formula & symmetry & functional & enthalpy of formation [eV atom⁻¹] & observed \\
\hline
CrNiB & Pnma & DFT (r2SCAN) & -0.30 & - \\
MgCuAs & P63mc & DFT (r2SCAN) & -0.37 & - \\
rhombohedral KH3F4 & R-3c, No. 167 & DFT (r2SCAN) & -2.08 & formation enthalpy = -1577 kJ/mol (298.15 K, National Bureau of Standards evaluated thermochemical data) \\
Li3SbS4 & I-42m & r²SCAN+rVV10 & -0.89 & - \\
cubic CsAgF3 & Pm-3m, No. 221 & DFT (r2SCAN) & -2.08 & - \\
BaGa2GeSe6 & P1 & r²SCANh & -1.02 & - \\
SnO & P213 & optB86b-vdW & -1.32 & SnO (P4/nmm): formation enthalpy = -280.7 kJ/mol (298 K) \\
hexagonal Rb2ThF6 & P-62m, No. 189 & DFT (r2SCAN) & -3.88 & - \\
K4PbO4 & Cmcm & DFT (r2SCAN) & -1.35 & - \\
CuPdO2 & Pmna & DFT-PBE & -0.54 & - \\
orthorhombic CaPtAl2 & Cmcm, No. 63 & DFT (r2SCAN) & -0.93 & - \\
orthorhombic Ba3Ag2AuBi3 & Cmcm, No. 63 & DFT (r2SCAN) & -0.84 & - \\